Computed values

| Crystal | Symmetry | System | Method | Remark | Highest phonon wavenumber at q = 0 (without LO–TO splitting) [1/cm] | measured |
|---|---|---|---|---|---|---|
| Cd2Zn2SeTe3 | P3m1 | - | Stillinger-Weber (force field) | without LO-TO splitting | 291 | - |
| MgZr3 | I4/mmm | +1.5% biaxial strain in the (001) plane, other dimensions held | HSE06 | without LO-TO splitting | 251 | - |
| FrK4Br5 | Immm | +1.2% uniaxial strain along [010] | r²SCAN | without LO-TO splitting | 141 | - |
| trigonal BaSi2 | P-3m1 | +2.4% uniaxial strain along [0001] | r²SCAN | without LO-TO splitting | 403 | BaSi2 (orthorhombic, Pnma): highest zone-centre phonon 486 cm⁻¹ (film, Raman microscopy) |
| Al6As5Sb | P-4m2 | - | PBEsol | without LO-TO splitting | 376 | - |
| Hf2WN | Immm | - | r²SCAN | without LO-TO splitting | 726 | - |
| MgCd2ZnSO3 | Pm | +0.8% uniaxial strain along [010] | HSE06 | without LO-TO splitting | 528 | - |
| TaTe4 | P4/mcc | +0.8% uniaxial strain along [001] | optB88-vdW | without LO-TO splitting | 170 | - |
| BaCa3Pd | Pm-3m | - | AM05 | without LO-TO splitting | 201 | - |
| In2CdF4 | I4/mmm | +1.2% biaxial strain in the (001) plane | r2SCAN+rVV10 | without LO-TO splitting | 366 | - |
| LiSrZnF6 | P312 | - | PBEsol | without LO-TO splitting | 450 | - |
| SrAuIn2Ge | I4mm | -0.5% uniaxial strain along [110] | HSE06 | without LO-TO splitting | 210 | - |
| AgPdCuSn | I-4m2 | - | PBEsol | without LO-TO splitting | 181 | - |
| Ag2CuAsSe4 | I-4 | - | r²SCAN | without LO-TO splitting | 243 | - |
| Co2C | Pnnm | - | PBEsol | without LO-TO splitting | 710 | - |
| LaAgCdSb2 | P3m1 | at 2 GPa | PBEsol | without LO-TO splitting | 157 | - |
| Ga3AlP2Sb2 | Pmm2 | - | PBEsol | without LO-TO splitting | 391 | - |
| Ge2BiSbSe5 | Cm | -0.5% uniaxial strain along [100] | SevenNet-0 (machine-learned potential) | without LO-TO splitting | 174 | - |
| SnGeSi | C2/m | -2.4% biaxial strain in the (100) plane, other dimensions held | r²SCAN | without LO-TO splitting | 466 | - |
| ScHfRuCo | F-43m | - | MACE-MPA-0 (machine-learned potential) | without LO-TO splitting | 231 | - |
| NiAs-type aluminum phosphide | - | at 2 GPa | PBEsol | without LO-TO splitting | 444 | - |
| NbOCl2Br | C2/m | at 2 GPa | PET-OMat-S+D3(BJ) (machine-learned potential) | without LO-TO splitting | 404 | - |
| TaW2Mo5 | I4/mmm | - | PET-OMat-S (machine-learned potential) | without LO-TO splitting | 257 | - |
| Li2CdSnBr6 | R3 | -0.75% biaxial strain in the (10-10) plane | HSE06 | without LO-TO splitting | 223 | - |